Calculated properties

Within r2SCAN, In5Al3As8 (Cm) (remark: without LO-TO splitting) is found to have a highest optical phonon frequency at Γ of 355 cm-1. Within MACE-MPA-0 (machine-learned potential), trigonal LaSc2NO2 (P-3m1) is found to have an average volume per atom of 13.1 Å³/atom. Within HSE06, tetragonal ScMnRuSi2 (I-4m2) is found to have a magnetic moment per atom of 0.60 Bohr magnetons per atom. AlBP2 (P3m1) was studied in MS1, where its average volume per atom equals 16.0 Å³/atom. tetragonal ordered CdSn0.5Si0.5N2 (I-4) was studied in r2SCAN, where its bulk modulus K equals 159 GPa. tetragonal Ni5SbTe2 (I4/mmm) was studied in LDA, where its DOS near E_F (about ±0.2 eV) equals 0.702 states/eV per atom. Within PBEsol+D3(BJ), beta-TeO3 (biaxial ε_∥ = -3%, (0001) plane) is found to have a calculated energy band gap of 1.27 eV. As measured, unstrained TeO3 (VF3-type rhombohedral (phase I, beta-TeO3), R-3c) has a band gap of 3.25 eV (powder). tetragonal TaVCu6Zn4 (I4/mmm) was studied in AM05, where its DOS near E_F (about ±0.4 eV) equals 0.489 states/eV per atom.